PBEsol run on orthorhombic AlInYLa (Imm2) finished: density of states within about 0.4 eV of the Fermi energy = 0.548 states/eV per atom
MS-PBEl run on tetragonal Pt₅ScSi (P4/mmm) finished: atomic volume = 15 Å³ per atom
MACE-MPA-0 (machine-learned potential) run on monoclinic Cd₂K₂OSe₂ (C2/m) finished: ΔEf = -1.1 eV atom⁻¹
SevenNet-0 (machine-learned potential) run on tetragonal Co₂Ti₂Dy (I4/mmm), uniaxial [100] strain of +0.75% (remark: doubtful: it relaxed to a cell whose proportions differ from the given one's by over 8%) finished: atomic volume = 17 Å³ per atom
r2SCAN run on cubic AgCaSb (F-43m) finished: atomic volume = 26 Å³ per atom; vs expt.: AgCaSb (Pnma): volume = 24.75 Å³/atom (diffraction)
revPBE0+SOC run on MgTiF6 (R-3) finished: atomic volume = 15 Å³ per atom
PET-MAD-S 1.6 (machine-learned potential) run on orthorhombic PtPdMg₂Ca (Cmcm) (remark: without LO-TO splitting) finished: highest optical phonon frequency at Γ = 337 cm⁻¹
PET-OMAD-S (machine-learned potential) run on MgCdPt2In2 (P-4m2), +1% biaxial strain in the (001) plane finished: frequency of the lowest Γ-point optical mode (negative values denote imaginary frequencies) = 65.50 cm⁻¹
LDA run on tetragonal WCdBa₂O₆ (I4/m), pressure: 4 GPa finished: atomic volume = 14 Å³ per atom
LDA (VWN) run on rhombohedral AuBaH₃ (R3m) finished: calculated band gap = 0.8 eV
r2SCAN+rVV10 run on HfCo3Al2 (P4/mmm) finished: ΔEf = -0.4 eV atom⁻¹
PBEsol run on tetragonal AgHfSc₂ (P4/mmm) finished: Hill shear modulus = 41.62 GPa, VRH-averaged elastic modulus E = 107.3 GPa, single-crystal elastic constant C11 = 148.8 GPa, single-crystal elastic constant C12 = 37.33 GPa, single-crystal elastic constant C13 = 68.89 GPa, single-crystal elastic constant C33 = 115.0 GPa
PBEsol run on tetragonal CuSr₂Ba (P4mm) finished: frequency of the lowest Γ-point optical mode (negative values denote imaginary frequencies) = 46.99 cm⁻¹, basal-plane ρe-ph at room temperature = 45.05 μΩ cm, ρc (phonon-limited, 300 K) = 51.91 μΩ cm, dimensionless electron–phonon coupling λel-ph = 0.313, mean free path of electrons at room temperature = 5.563 nm
PBEsol+DMFT run on Ru4CoAl5 (P4/mmm) finished: largest lasting magnetic moment of any d shell in the paramagnetic regime = 0.151 Bohr magnetons, maximum instantaneous local moment of a d shell = 1.398 Bohr magnetons, quasiparticle mass renormalization = 1.226
PBEsol run on orthorhombic Ni₂MnGd₂ (Immm) (remark: without LO-TO splitting) finished: highest optical phonon frequency at Γ = 240 cm⁻¹
PBEsol run on SrRu2O6 (P-31m), +2.25% shear strain between [1-100] and [0001] finished: ΔE vs. the undeformed cell = 0.810 meV atom⁻¹, tangential stress = 0.854 GPa
HSE06 run on monoclinic Sr₄BaN₂Se₂ (C2/m) finished: ΔEf = -1.2 eV atom⁻¹
r2SCAN run on rhombohedral CdPb₄STe₄ (R-3m), pressure: 6 GPa finished: a-axis length = 4.335 Å, c-axis lattice parameter = 52.73 Å, theoretical density = 8.611 g/cm^3, mean nearest-neighbour (NN) spacing = 3.020 Å, shortest bond length from S to its first coordination sphere = 2.925 Å, longest S–X distance (X = first-shell neighbor) = 2.925 Å
r2SCAN run on trigonal Ni₂Pt₇ (P-31m), under biaxial strain of +1.6% in the (11-20) plane finished: (11-20) out-of-plane strain = -1.475 %
HSE06 run on GaAl3N4 (P-43m), at 10 GPa finished: calculated smallest direct gap = 4.711 eV; vs expt.: Al0.75Ga0.25N (alloy, wurtzite, P63mc): band gap = 5.25 eV (film, 300 K, deep-UV photoluminescence)
EAM (force field) run on monoclinic AuNi₄ (C2/m) finished: largest normal-mode wavenumber at the simulation cell's Brillouin-zone center = 287.9 cm⁻¹
MGGAC run on Bi2STeCl2 (P3m1) finished: harmonic average of the effective mass of holes over crystal directions = 1.996 m₀
HSE06 run on orthorhombic AlCuPt₂ (Pmmm) (remark: doubtful: it includes the strain energy of another functional's geometry) finished: ΔEf = -0.8 eV atom⁻¹
PBEsol+D4 run on orthorhombic AlGaNAs (Pmn2₁) finished: ΔEf = -0.4 eV atom⁻¹
SCAN+rVV10 run on WCr2 (Fd-3m) finished: atomic volume = 13 Å³ per atom
rev-vdW-DF2 run on 3R graphite (carbon) finished: atomic volume = 9 Å³ per atom; vs expt.: volume = 8.74 Å³/atom (diffraction)
r2SCAN run on tetragonal sodium indate (I-42d) (remark: doubtful: two programs disagree under PBEsol) finished: c-axis lattice parameter = 8.310 Å
r2SCAN+D3(BJ) run on tetragonal YGe₂TaO₈ (I-4m2) finished: atomic volume = 12 Å³ per atom
GAM run on cubic CoCrTa₂ (Fm-3m) finished: magnetization M = 0.3 μ_B/atom
r2SCAN-L run on MnIr2Ga (P4/mmm) finished: magnetization M = 1.0 μ_B/atom
PBEsol run on monoclinic AgZnAu₁₀ (C2/m) finished: atomic volume = 17 Å³ per atom
rSCAN run on tetragonal Hf₂N₂O (I4/mmm) finished: calculated band gap = 2.4 eV